Simulation summary

## zinc-blende CdSe (F-43m)
PET-OMat-S+D3(BJ) (machine-learned potential) results
incompressibility: 50 GPa
lab value: CdSe (P63mc): bulk modulus = 53.2 GPa (ultrasonics)

## potassium lanthanum zirconium oxide KLaZr2O6 (Pmma, no. 51)
TPSS results
CBM effective mass: 0.70 m0

## lithium lanthanum gold oxide LiLa4AuO8 (Cmmm, no. 65), uniaxial strain ∥ [001]: +3%
PBEsol results
CBM effective mass: 1.21 m0

## titanium tin nitride TiSn5N8 (F-43m, no. 216)
PET-OMAD-S (machine-learned potential) results
remark: without LO-TO splitting
highest Γ-point phonon frequency: 737 cm-1

## zinc germanium arsenide (ZnGeAs2) (R3m, no. 160)
SevenNet-l3i5 (machine-learned potential) results
mean atomic volume: 24 Å³ per atom
lab value: ZnGeAs2 (I-42d): volume = 22.40 Å³/atom (diffraction)

## W3PtS8 (P-6m2)
PBE+D3(BJ) results
mean atomic volume: 18 Å³ per atom

## Tl12NFBr8 (P4/m)
PBE results
unit-cell edge length a: 9.002 Å
c lattice constant: 9.297 Å
crystal density: 6.887 g/cm3
mean nearest-neighbor separation: 2.939 Å
distance from bromine to the closest atom in its first coordination shell: 3.255 Å
longest center-to-vertex distance in the Br coordination polyhedron: 3.485 Å

## InAl3Sb2As2 (Amm2, no. 38)
PBEsol results
remark: doubtful: the gap is so narrow that the bands may be inverted
hole conductivity effective mass (directional harmonic mean): 0.106 m0

## orthorhombic silicon diselenide (Ibam, no. 72), under biaxial strain of +1.5% in the (001) plane
rev-vdW-DF2 results
hole conductivity effective mass (directional harmonic mean): 1.314 m0

## Ce3ZrO8 (C2/c)
PBE+U results
calculated energy band gap: 2.2 eV

## SbNbP2Cl2 (P-6m2, no. 187), 2 GPa
PBE+D3(BJ) results
ΔV/V: -5.346 %

## CrIr3 intermetallic (Pm-3m, no. 221)
LDA results
mean density of states in a window of roughly ±0.2 eV centred on EF: 0.710 states/eV per atom
Fermi velocity averaged over the Fermi surface: 5.564 10⁵ m/s
spin polarization around the Fermi energy: 37.39 %
largest on-site spin moment: 1.460 μB